Computed values

[PET-MAD-S 1.6 (machine-learned potential)] monoclinic Al6PAs5 [Cm]: B0 = 70 GPa
[GGA-PBE] normal spinel magnesium gallium oxide: B0 = 163 GPa; vs measured: bulk modulus 192 GPa (spinel, single crystal, 298 K, calculated from measured stiffnesses)
[MACE-MPA-0 (machine-learned potential)] rhombohedral TaLi7S6 [R3]: B0 = 40 GPa
[MACE-MPA-0 (machine-learned potential)] orthorhombic dicesium trisulfide [Cmc21]: B0 = 13 GPa
[SevenNet-l3i5 (machine-learned potential)] La2CH [R-3m]: B0 = 54 GPa
[LDA] trigonal Al3PAs2 [P3m1]: B0 = 79 GPa
[PET-OMat-S+D3(BJ) (machine-learned potential)] hexagonal GaTlSSe [P-6m2]: B0 = 29 GPa
[MACE-MPA-0 (machine-learned potential)] hexagonal FeMoB [P-62m]: B0 = 262 GPa
[SevenNet-l3i5 (machine-learned potential)] orthorhombic Ta3ZrSi8 [Amm2]: B0 = 168 GPa
[SevenNet-l3i5 (machine-learned potential)] trigonal CrZrHfN3 [P3m1] (remark: not the ground state): B0 = 193 GPa
[SevenNet-l3i5+D3(BJ) (machine-learned potential)] tetragonal zinc(II) oxide [P42/mnm]: B0 = 123 GPa; vs measured: ZnO (wurtzite, P63mc): bulk modulus 142.6 GPa
[MACE-MPA-0 (machine-learned potential)] rhombohedral NbScO2 [R-3m]: B0 = 270 GPa
[PBE+D3] wurtzite zinc(II) sulfide: B0 = 79 GPa; vs measured: bulk modulus 80 GPa (energy-dispersive x-ray diffraction in a diamond anvil cell)
[EAM (force field)] tetragonal PdPt2Ni9 [P4/mmm]: B0 = 197 GPa
[MACE-MPA-0 (machine-learned potential)] Cd6As3Sb [R-3m]: B0 = 41 GPa
[LDA] trigonal ordered Na0.5Li2.5As [P3m1]: B0 = 37 GPa